r2SCAN meta-GGA run on IrCu2Al3 (Cmmm), +2.4% biaxial strain in the (001) plane finished: a-axis length = 4.300 Å, b lattice parameter = 12.86 Å, length of lattice vector c = 2.903 Å, ρ_calc = 8.284 g cm⁻³, mean nearest-neighbour distance = 2.576 Å, smallest first-neighbour distance of aluminum = 2.569 Å
PBE+D3(BJ) run on Bi₂Sb₂Se₃Te₃ (R3m, no. 160) finished: a-axis length = 4.206 Å, length of lattice vector c = 58.26 Å, ρ_calc = 7.152 g cm⁻³, mean nearest-neighbour distance = 2.981 Å
DFT (PBEsol) run on MgKP (P4/nmm, no. 129), (110) biaxial strain, ε = -1.5% finished: a-axis length = 4.402 Å, length of lattice vector c = 7.411 Å, ρ_calc = 2.183 g cm⁻³, mean nearest-neighbour distance = 2.851 Å, smallest first-neighbour distance of magnesium = 2.613 Å, longest Mg bond length in the first coordination shell = 2.613 Å; vs expt.: unstrained MgKP (P4/nmm): a = 4.446, c = 7.544 Å
DFT (PBEsol) run on sodium antimonite (P4mm, no. 99), (110) biaxial strain, ε = +2% (remark: doubtful) finished: a-axis length = 3.933 Å, length of lattice vector c = 3.991 Å, ρ_calc = 4.755 g cm⁻³
DFT (PBE) run on MnGeS₂ (C2/m, no. 12), (001) biaxial strain, ε = -1% finished: a-axis length = 6.409 Å, b lattice parameter = 3.698 Å, length of lattice vector c = 6.577 Å, ρ_calc = 4.324 g cm⁻³, mean nearest-neighbour distance = 2.606 Å, smallest first-neighbour distance of germanium = 2.705 Å
DFT (PBE) run on Ni₃PtGe₂Si₂ (Pm, no. 6), at 3 GPa finished: a-axis length = 5.357 Å, b lattice parameter = 3.476 Å, length of lattice vector c = 5.814 Å, ρ_calc = 8.781 g cm⁻³, mean nearest-neighbour distance = 2.342 Å
r2SCAN meta-GGA run on Ru₅Nb₂Ti₃ (P2/m, no. 10) finished: a-axis length = 6.933 Å, b lattice parameter = 3.098 Å, length of lattice vector c = 6.972 Å, ρ_calc = 9.257 g cm⁻³, mean nearest-neighbour distance = 2.669 Å, lattice angle β of the conventional cell = 90.38 degrees
DFT (PBE) run on NbTaLi₂O₆ (R3̄, no. 148) finished: a-axis length = 5.210 Å, length of lattice vector c = 13.85 Å, ρ_calc = 5.870 g cm⁻³, mean nearest-neighbour distance = 1.998 Å, smallest first-neighbour distance of oxygen = 1.995 Å, longest O bond length in the first coordination shell = 2.009 Å
DFT (PBEsol) run on NaLaZr2O6 (Imm2), -1% uniaxial strain along [010] finished: a-axis length = 5.791 Å, b lattice parameter = 7.979 Å, length of lattice vector c = 5.748 Å, ρ_calc = 5.506 g cm⁻³, mean nearest-neighbour distance = 2.135 Å, smallest first-neighbour distance of zirconium = 2.057 Å
DFT (PBEsol) run on ordered InP₀.₄Sb₀.₆ (R3m, no. 160), (112̄0) biaxial strain, ε = -2.25% finished: a-axis length = 4.375 Å, length of lattice vector c = 53.17 Å, ρ_calc = 5.548 g cm⁻³, mean nearest-neighbour distance = 2.641 Å, smallest first-neighbour distance of indium = 2.516 Å, longest In bond length in the first coordination shell = 2.791 Å
r2SCAN meta-GGA run on Ge7Se6Te (C2/m), at 4.5 GPa finished: a-axis length = 17.11 Å, b lattice parameter = 3.928 Å, length of lattice vector c = 9.591 Å, ρ_calc = 6.166 g cm⁻³, mean nearest-neighbour distance = 2.743 Å, ΔV/V0 = -6.509 %
DFT (PBEsol) run on NbCuCs₂Se₄ (Fddd, no. 70), under uniaxial strain of +1.5% in the [001] direction finished: a-axis length = 5.725 Å, b lattice parameter = 14.38 Å, length of lattice vector c = 25.55 Å, ρ_calc = 4.663 g cm⁻³, mean nearest-neighbour distance = 2.720 Å, smallest first-neighbour distance of selenium = 2.410 Å; vs expt.: NbCuCs2Se4 (Fddd): a = 5.804, b = 14.486, c = 25.418 Å (293 K, diffraction, on the paper's own axes)
DFT (PBEsol) run on sodium bismuth sulfide (R3̄m, no. 166) finished: a-axis length = 4.013 Å, length of lattice vector c = 20.16 Å, ρ_calc = 5.245 g cm⁻³, mean nearest-neighbour distance = 2.841 Å, smallest first-neighbour distance of sulfur = 2.819 Å, longest S bond length in the first coordination shell = 2.907 Å
r2SCAN meta-GGA run on Ge₁₁C (P3m1, no. 156), (0001) biaxial strain, ε = +0.8% finished: a-axis length = 3.939 Å, length of lattice vector c = 19.08 Å, ρ_calc = 5.251 g cm⁻³, mean nearest-neighbour distance = 2.348 Å, smallest first-neighbour distance of carbon = 1.988 Å, longest C bond length in the first coordination shell = 1.988 Å
r2SCAN meta-GGA run on TaHfGeO₆ (Imm2, no. 44), at 15 GPa finished: a-axis length = 3.463 Å, b lattice parameter = 4.891 Å, length of lattice vector c = 10.26 Å, ρ_calc = 10.09 g cm⁻³, mean nearest-neighbour distance = 2.070 Å, smallest first-neighbour distance of oxygen = 2.032 Å
rev-vdW-DF2 run on CdNiO₄ (Amm2, no. 38) finished: a-axis length = 3.699 Å, b lattice parameter = 3.035 Å, length of lattice vector c = 11.46 Å, ρ_calc = 6.069 g cm⁻³, mean nearest-neighbour distance = 1.960 Å
r2SCAN meta-GGA run on VTiSi₄ (F222, no. 22) finished: a-axis length = 4.666 Å, b lattice parameter = 8.091 Å, length of lattice vector c = 8.406 Å, ρ_calc = 4.420 g cm⁻³, mean nearest-neighbour distance = 2.485 Å, smallest first-neighbour distance of silicon = 2.474 Å
DFT (PBEsol) run on FeBi₂ScO₆ (R3, no. 146), (0001) biaxial strain, ε = -1.2% finished: a-axis length = 5.576 Å, length of lattice vector c = 14.23 Å, ρ_calc = 7.994 g cm⁻³, mean nearest-neighbour distance = 2.053 Å, smallest first-neighbour distance of scandium = 2.028 Å, longest Sc bond length in the first coordination shell = 2.172 Å
DFT (PBEsol) run on Zr₃Ge₃N₈ (R3̄m, no. 166) finished: a-axis length = 6.084 Å, length of lattice vector c = 15.48 Å, ρ_calc = 6.062 g cm⁻³, mean nearest-neighbour distance = 2.042 Å
PBE+U run on orthorhombic perovskite scandium chromite finished: a-axis length = 5.411 Å, b lattice parameter = 7.561 Å, length of lattice vector c = 5.093 Å; vs expt.: a = 5.361, b = 7.385, c = 5.03 Å (1.5 K, neutron powder diffraction, on the paper's own axes)
DFT (PBEsol) run on Pb₅AgLa (P4/mmm, no. 123), (001) biaxial strain, ε = -0.75% finished: a-axis length = 4.960 Å, length of lattice vector c = 8.120 Å, ρ_calc = 10.66 g cm⁻³, mean nearest-neighbour distance = 3.119 Å, smallest first-neighbour distance of lanthanum = 3.449 Å, longest La bond length in the first coordination shell = 4.060 Å
PBE+U run on Mn₄Co₃CaO₁₂ (Im3̄, no. 204) finished: a-axis length = 7.416 Å
DFT (PBEsol) run on sinoite (disilicon dinitride oxide), (010) biaxial strain, ε = -3.6% finished: a-axis length = 8.609 Å, b lattice parameter = 5.599 Å, length of lattice vector c = 4.692 Å, ρ_calc = 2.942 g cm⁻³, mean nearest-neighbour distance = 1.655 Å, smallest first-neighbour distance of oxygen = 1.622 Å; vs expt.: Si2N2O (Cmc21): a = 8.872, b = 5.492, c = 4.849 Å (diffraction, on the paper's own axes); unstrained Si2N2O (orthorhombic, Cmc21): density = 2.81 g/cm³ (theoretical (full) density)
DFT (PBE) run on ReMgSrBaO₆ (F4̄3m, no. 216) finished: a-axis length = 8.080 Å, ρ_calc = 6.692 g cm⁻³, mean nearest-neighbour distance = 2.143 Å, smallest first-neighbour distance of magnesium = 2.095 Å, longest Mg bond length in the first coordination shell = 2.095 Å
PBE+U run on ZnGdGe (P6₃/mmc, no. 194) finished: a-axis length = 4.261 Å, length of lattice vector c = 16.05 Å
DFT (PBEsol) run on Mn3Fe3Ga2 (Amm2), +3% biaxial strain in the (010) plane finished: a-axis length = 4.206 Å, b lattice parameter = 4.946 Å, length of lattice vector c = 9.097 Å, ρ_calc = 8.278 g cm⁻³, mean nearest-neighbour distance = 2.419 Å, smallest first-neighbour distance of manganese = 2.356 Å
DFT (PBEsol) run on spinel CdGa2O4 (Fd-3m) finished: a-axis length = 8.637 Å, ρ_calc = 6.513 g cm⁻³, mean nearest-neighbour distance = 2.034 Å; vs expt.: a = 8.601 Å (diffraction), density = 6.62 g/cm³ (spinel, X-ray density)
DFT (PBEsol) run on GeSi4C4Sn (Imm2) finished: a-axis length = 3.272 Å, b lattice parameter = 3.273 Å, length of lattice vector c = 24.34 Å, ρ_calc = 4.482 g cm⁻³, mean nearest-neighbour distance = 1.980 Å, smallest first-neighbour distance of tin = 2.135 Å
DFT (PBEsol) run on Ga₂MnLa (P4/mmm, no. 123), (001) biaxial strain, ε = +2.4% finished: a-axis length = 3.360 Å, length of lattice vector c = 6.902 Å, ρ_calc = 7.102 g cm⁻³, mean nearest-neighbour distance = 2.785 Å, smallest first-neighbour distance of manganese = 2.712 Å, longest Mn bond length in the first coordination shell = 2.712 Å
r2SCAN meta-GGA run on Pb8S7Se (P2/m), +1.5% biaxial strain in the (001) plane finished: a-axis length = 7.461 Å, b lattice parameter = 4.307 Å, length of lattice vector c = 13.87 Å, ρ_calc = 7.429 g cm⁻³, mean nearest-neighbour distance = 3.004 Å, smallest first-neighbour distance of sulfur = 2.993 Å
DFT (PBE) run on ordered Sn₀.₇₅Si₀.₂₅C (P4̄3m, no. 215) finished: a-axis length = 4.902 Å, ρ_calc = 6.095 g cm⁻³, mean nearest-neighbour distance = 2.034 Å, smallest first-neighbour distance of silicon = 1.941 Å, longest Si bond length in the first coordination shell = 1.941 Å
rVV10 run on Zr₂NbBiH₆ (Amm2, no. 38), at 1.5 GPa finished: a-axis length = 5.437 Å, b lattice parameter = 3.198 Å, length of lattice vector c = 13.95 Å, ρ_calc = 6.714 g cm⁻³, mean nearest-neighbour distance = 1.990 Å, average of the 6 shortest interatomic distances from the Bi site = 2.801 Å